Simulation summary

[PBE+D3] AlIn3SbN3 [R3m]: cell volume per atom = 18.5 Å³ per atom
[SCAN] PbSi3Ge4 [P3m1, no. 156]: cell volume per atom = 23.4 Å³ per atom
[PET-OMat-S (machine-learned potential)] hexagonal WN [P-6m2, no. 187], -0.5% [1-100] uniaxial strain: cell volume per atom = 10.3 Å³ per atom; vs expt.: unstrained WN (P-6m2): volume = 10.23 Å³/atom (diffraction)
[PET-OMat-S (machine-learned potential)] PtPdNi2Si4 [Pm, no. 6], +1.5% [010] uniaxial strain: cell volume per atom = 13.7 Å³ per atom